DFT results

compound & space group & method & result & expt. \\
\hline
zirconium(II) iodide (ZrI2) & R-3, rhombohedral & r2SCAN+D3 & maximum local magnetic moment 0.28 μ_B; saturation magnetic polarisation J_s 0.04 T; magnetic energy difference ΔE = E_other − E_FM (lowest-energy other order) 23 meV per magnetic atom & - \\
SrCaAg2Bi2 & P3m1 & HSE06+D3 & mean atomic volume 26 Å3/atom & - \\
Mn5Fe2S8 & Pm, monoclinic & r2SCAN+rVV10 & conduction-band-edge exchange splitting ΔE_ex 0.72 eV & - \\
LiN & Immm & r²SCAN & density 2.02 g/cm^3; energy relative to competing phases -70 meV/atom; cohesive energy per atom 3.56 eV/atom; density of states at the Fermi level 0.15 per eV per atom & - \\
Mn4O3(OH)3Br2 & R3m, rhombohedral & PBE & density 4.05 g/cm^3; energy relative to competing phases 74 meV/atom; cohesive energy per atom 4.15 eV/atom & - \\
RbK2Au3Sb2 & R-3m, rhombohedral & r2SCAN+rVV10 & E_form -0.5 eV/atom & - \\
NaCoAlF6 & R3 & PBEsol+U+V (U and V by linear response) & PBEsol+U+V band gap 6.20 eV & - \\
calcium perchlorate (Ca(ClO4)2) & I-4m2, tetragonal & r2SCAN+rVV10 & E_form -0.7 eV/atom & Ca(ClO4)2 (Pbca): formation enthalpy -747.8 kJ/mol, or -0.7046 eV/atom (298 K) \\
LiBeAs & P4/nmm, tetragonal & r²SCAN & total magnetic moment per atom 0.0 μB/atom & - \\
SrPdSi3 & I4mm, tetragonal & r²SCAN & density of states at the Fermi level 0.31 per eV per atom & - \\
CsRh2Sb2 & I4/mmm, tetragonal & r²SCAN & shear modulus 26 GPa; elastic modulus (E) 63 GPa & - \\
baddeleyite (zirconium(IV) oxide) & - & r2SCAN+rVV10 & mean atomic volume 12 Å3/atom & volume 11.72 Å³/atom (diffraction) \\
LuAgTe2 & P-3m1, trigonal & r2SCAN+rVV10 & E_form -1.0 eV/atom & - \\
Na2FeO3 & Cmc2_1, orthorhombic & r2SCAN+U & maximum local magnetic moment 3.04 μ_B; saturation magnetic polarisation J_s 0.00 T; magnetic energy difference ΔE = E_other − E_FM (lowest-energy other order) -14 meV per magnetic atom & - \\
anhydrous calcium sulfate (CaSO4) & P6_222, hexagonal & PBE & E_form -2.2 eV/atom & formation enthalpy -340.64 kcal/mol (α, soluble) \\
HgIn2SiTe4 & I-42m, tetragonal & r2SCAN+rVV10 & total magnetic moment per atom 0.0 μB/atom & - \\
In4SnTeS4 & R3m & HSE06 & calculated energy band gap 0.6 eV & - \\
cubic perovskite RbBeF3 & - & r2SCAN0 & calculated energy band gap 11.3 eV & - \\
CsNaCu6S4 & R3m, rhombohedral & DD-r2SCANH with spin-orbit coupling & calculated energy band gap 2.1 eV & - \\
rhombohedral double perovskite Ba2BiSbO6 & - & HSE06 & calculated energy band gap 2.9 eV & - \\
Tl4TaS4Br & I-4, tetragonal & rev-vdW-DF2 & density 6.26 g/cm^3 & - \\
Tl2CuNiFeS4 & P4_222, tetragonal & HSE06+D3 & maximum local magnetic moment 3.67 μ_B; saturation magnetic polarisation J_s 0.00 T & - \\
RbCoBr3 & P6_3/mmc, hexagonal & r²SCAN & maximum local magnetic moment 2.58 μ_B; saturation magnetic polarisation J_s 0.00 T; magnetic energy difference ΔE = E_other − E_FM (lowest-energy other order) -55 meV per magnetic atom & ordered moment 3.4 μB (for Co, 4.4 K) \\
(NS2Cl4)2(SO4) & C2, monoclinic & r2SCAN+D4 & density 2.22 g/cm^3; energy relative to competing phases 249 meV/atom & - \\